Calculated properties

Compound; Space group; Case; Method; Remark; Result; experiment
potassium sulfite; P-3m1; -; PBEsol; -; "a 5.936 Å; c-axis length 6.959 Å"; a = 5.915, c = 6.968 Å (cell quoted from ICSD 60762)
ZrMgN2(0 0 1) surface; Pnma; 11.1 Å film; r²SCAN+D3(BJ)-ATM; -; conduction band minimum below the vacuum level 1.75 eV; -
1T-tantalum ditelluride; P-3m1; 2D sheet, 4 layers; rVV10; -; energy of cleavage 0.48 J/m²; -
zirconium monosulfide; -; (100)-oriented slab, about 9 Å thick, with Se for the outermost S; PBEsol; -; density of states N(E) averaged over approximately EF ± 0.2 eV 0.727 states/eV per atom; -
GaAg3Pd4(1 0 0) surface; I4/mmm; 8.3 Å film; HSEsol; -; theoretical bandgap energy 0.00 eV; -
InTi2Ba3O9; P-3m1; -; HSE06; -; "density of states N(E) averaged over approximately EF ± 0.4 eV 0.219 states/eV per atom; spin polarization ratio near the Fermi energy -87.20 %; largest on-site spin moment 0.277 μ_B"; -
RhIrTi4(1 0 1) surface; P4/mmm; 5.8 Å film; PET-OMAD-S (machine-learned potential); -; surface energy σ 2.37 J/m²; -
In2Y3La(1 1 0) surface; Pmc2_1; 9.3 Å film; HSE06; doubtful: it includes the strain energy of another functional's geometry; surface energy σ 1.04 J/m²; -
V2W2S7Se; P3m1; -; TM; -; "density of states N(E) averaged over approximately EF ± 0.4 eV 0.216 states/eV per atom; spin polarization ratio near the Fermi energy -25.28 %; largest on-site spin moment 0.823 μ_B"; -
TiHfSi2O8; Cm; -; WC; -; "theoretical largest spacing between adjacent energy levels near the Fermi level 2.511 eV; theoretical E_LUMO − E_HOMO 2.511 eV"; -
CuRu2Nb; P4/mmm; neutral V_{Ru} defect, 32-atom cell; HSEsol; -; density of states N(E) averaged over approximately EF ± 0.4 eV 0.616 states/eV per atom; -
InPd(0 0 1) surface; P2_13; 5.2 Å film; HSE06; -; electron work function 4.41 eV; -
NiFeHfSi2(1 0 0) surface; I-4m2; 3.7 Å film; PBEsol; -; "nearest-neighbor distance averaged over all atoms 2.248 Å; vertical distance between the film's topmost and bottommost nuclei 3.276 Å; closest atom–atom distance 2.184 Å"; -
Ta3BaK2O9; P-3m1; W_{Ta} defect (site 2 of 2), 1 in 6; LAK; doubtful: it includes the strain energy of another functional's geometry; energy of substitution 3.28 eV; -
MgMo2Si2; P4/mbm; W substituting for Mo, 1 in 12; HSE06; -; density of states N(E) averaged over approximately EF ± 0.4 eV 0.082 states/eV per atom; -
Mo8TaTi3; Immm; -; vdW-DF2; -; density of states N(E) averaged over approximately EF ± 0.4 eV 0.880 states/eV per atom; -